First-principles data

| Crystal | Symmetry | Case | Theory | Remark | Magnetic moment per atom [μB/atom] | experimental value |
|---|---|---|---|---|---|---|
| NiFe | R-3m | - | r²SCAN | - | 1.71 | Fe0.5Ni0.5 (alloy, Fm-3m): saturation moment per atom = 1.56 μB (single crystal, 300 K, disordered, volume magnetization) |
| intermetallic CoFe | - | (010) film, ~8 Å thick ({110} of the parent cubic lattice), outermost Fe replaced by Ru | GGA-PBE | - | 1.75 | - |
| FeTaO4 | Cmcm | - | r²SCAN | - | 0.83 | - |
| bcc elemental iron | Im-3m, #229 | - | PW91 | - | 2.16 | saturation moment per atom = 2.22 μB (bulk) |
| orthorhombic CrTaSe4 (chromium tantalum selenide) | Pmn2_1, #31 | sheet, 2-layer slab | rev-vdW-DF2 | - | 0.44 | - |
| tetragonal Fe2TeO6 (iron(III) tellurate) | P4_2/mnm, #136 | (001) face, 13.4 Å thin film | PBE+U | not the ground state | 1.07 | - |
| tetragonal MnSn2 (manganese distannide) | I4/mcm, #140 | (101) face, 4.1 Å thin film | GGA-PBEsol | - | 0.96 | - |
| monoclinic VCrP2Se8 | C2, #5 | sheet, 1L | r²SCAN+rVV10 | - | 0.42 | - |
| CdI2-type vanadium(IV) telluride | - | - | GGA-PBE | - | 0.25 | - |
| monoclinic Cr5Te8 | - | - | GGA-PBEsol | - | 1.10 | CrTe1.6 (alloy, C2/m): saturation moment per atom = 0.9231 μB (saturation magnetization) |
| cubic intermetallic TaMn2Al | Fm-3m, #225 | - | DFT-LDA | - | 0.49 | - |
| orthorhombic HfVO4 (hafnium vanadium oxide) | Cmmm, #65 | - | HSEsol | - | 0.17 | - |